First-principles data

Experiment gives P4S10 (P-1) a density of 2.03 g/cm³ (triclinic). Calculations on triclinic P$_4$S$_{10}$ (space group P$\bar{1}$) with r²SCAN+rVV10 yield a hull distance of 0.0 meV per atom, an E$_{coh}$ of 3.42 eV per atom and a ρ of 2.11 g cm⁻³.
Calculations on Cs2SrCrCl6 (space group I4/mmm) with r²SCAN+U+rVV10 yield a minimum chromium–chlorine bond distance d$_{min}$ of 2.41 Å, a minimum strontium–chlorine bond distance d$_{min}$ of 2.80 Å and a minimum cesium–chlorine bond distance d$_{min}$ of 3.70 Å.
Calculations on C13H16ClNOS (space group P-1) with hybrid DFT (HSE06) yield a calculated minimum direct energy gap of 4.45 eV and a calculated fundamental gap including spin–orbit effects of 4.45 eV.
With DFT (r2SCAN), we obtain for Ti3Rh2Zn (space group P-3m1) a heat of formation of -0.58 eV per atom.
With DFT (r2SCAN), we obtain for shandite (Ni$_3$Pb$_2$S$_2$) a real part ε$_1$ of the complex permittivity for 633 nm light of 5.1 and an Im(ε) at 633 nm of 17.
As measured, AgAs2La (Pbcm) has a band gap of 0 eV (a metal, no gap). Calculations on orthorhombic AgAs$_2$La (space group Fmm2) with DFT (r2SCAN) yield a calculated bandgap of 0.00 eV.
With r²SCAN+rVV10, we obtain for the 193Ir Mössbauer parameters of monoclinic AgBr$_4$Ir (space group C2/m) a chemical isomer shift of Ir relative to iridium metal of -1.72 mm/s.
With r²SCAN+U, we obtain for Ba2SmMoO6 (space group P-1) a net moment of the non-4f electrons of 0.00 μB per formula unit.
With DFT (r2SCAN), we obtain for tetragonal Ge$_3$Pd$_4$Sr$_2$Y (space group P$\bar{4}$m2) a Ge 4p electron count per atom (filled states) of 3.2 and a barycentre of the filled part of the Ge 4p band referenced to the Fermi energy of -2.81 eV.
With DFT (r2SCAN), we obtain for tetragonal Ag$_4$Ca$_5$Pt (space group P4/mmm) a heat of formation of -0.42 eV per atom.
Calculations on ZrPd6Te (space group P4/mmm) with DFT (r2SCAN) yield a d$_{NN}$(Pd–Pd) of 2.80 Å, a minimum zirconium–palladium bond distance d$_{min}$ of 2.80 Å and a minimum palladium–tellurium bond distance d$_{min}$ of 2.84 Å.
With DFT (r2SCAN), we obtain for orthorhombic BaMg$_5$Pd$_2$ (space group Immm) a hyperbolic window width of 0.00 eV and an interband ε$_2$ averaged over 800–2500 nm of 43.
With DFT (r2SCAN), we obtain for orthorhombic GdLuS$_3$ (space group Cmcm) a site-resolved magnetic moment (Gd) of 6.97 μB.
With DFT (r2SCAN), we obtain for trigonal Be$_8$Os$_3$Ta (space group P3m1) an interband contribution to ε$_2$ at 0.5 eV of 60, an interband contribution to ε$_2$ at 0.75 eV of 45, an interband contribution to ε$_2$ at 1 eV of 35, an interband contribution to ε$_2$ at 1.25 eV of 29, an interband contribution to ε$_2$ at 1.5 eV of 25 and an interband contribution to ε$_2$ at 2 eV of 25.
Calculations on Na3EuTi2Nb2O12 (space group P1) with DFT (r2SCAN) yield a hull distance of 11 meV per atom, an E$_{coh}$ of 6.03 eV per atom and a ρ of 5.00 g cm⁻³.
Calculations on C5H8N4O4 (space group Cc) with r²SCAN+rVV10 shifted to the HSE06 gap yield a RI (long-wavelength limit) of 1.65, a high-frequency dielectric constant of 2.71, a real refractive index (589 nm) of 1.67, a birefringence Δn at long wavelengths of 0.219, a birefringence at 589 nm of 0.234 and a reciprocal dispersive power of 41.